DFT results

Within PET-MAD-S 1.6 (machine-learned potential), anatase TiO2 in I41/amd (+1.5% biaxial strain in the (110) plane) is found to have a mean lattice thermal conductivity at 300 K of 7.758 W/(m K), a lattice thermal conductivity across the c axis at 300 K of 9.409 W/(m K), a lattice thermal conductivity along the c axis at 300 K of 4.456 W/(m K) and a mean lattice thermal conductivity at 300 K with a single isotope of each element of 7.776 W/(m K). Experimentally, TiO2 (I41/amd) has a thermal conductivity of 13.9 W/(m K) (film, 345 nm, in the basal plane, 295 K, beam-offset time-domain thermoreflectance) and a thermal conductivity of 4.3 W/(m K) (film, 345 nm, along c, 295 K, time-domain thermoreflectance). Experimentally, TiO2 (anatase, I41/amd) has a thermal conductivity of 5.7 W/(m K) (300 nm polycrystalline sputtered film, through-thickness, electrical conductivity below 3 S/m, pulsed light heating thermoreflectance).
Within PET-MAD-S 1.6 (machine-learned potential), cubic SrCl2 (+0.5% (110) biaxial strain) is found to have a mean lattice thermal conductivity at 300 K of 2.455 W/(m K) and a mean lattice thermal conductivity at 300 K with a single isotope of each element of 2.470 W/(m K). In experiments on unstrained SrCl2 (Fm-3m), the thermal conductivity is 2.2074 W/(m K) (ceramic, 299.01 K, hot pressed with 3 vol% TiO2, corrected for TiO2 and radiation, radial heat flow).
Within PET-OMAD-S (machine-learned potential), tetragonal InAl2P2As in #119 (-1.5% (001) biaxial strain) is found to have a mean lattice thermal conductivity at 300 K of 22.90 W/(m K), a lattice thermal conductivity across the c axis at 300 K of 26.14 W/(m K) and a mean lattice thermal conductivity at 300 K with a single isotope of each element of 22.94 W/(m K).
zinc-blende ZnO was studied in PET-OMat-S (machine-learned potential), where its mean lattice thermal conductivity at 300 K equals 55.05 W/(m K) and its mean lattice thermal conductivity at 300 K with a single isotope of each element equals 60.81 W/(m K). As measured, ZnO (P63mc) has a thermal conductivity of 54 W/(m K) (300 K, handbook value).